First-principles data

Formula	Symmetry	Method	Volume [Å³/atom]	lab value
monoclinic Bi2Hg3S2Cl8	C2/m, No. 12	r2SCAN+rVV10	26	volume = 26.40 Å³/atom (293 K, diffraction)
TaNi3	P21/m	r2SCAN	12	TaNi3 (Pmmn): volume = 12.34 Å³/atom (diffraction)
MoPt2-type VPt2	-	PBEsol	14	volume = 14.39 Å³/atom (diffraction)
monoclinic Ba2B6O9(OH)4	P2_1, No. 4	HSEsol	10	volume = 9.86 Å³/atom (296 K, diffraction)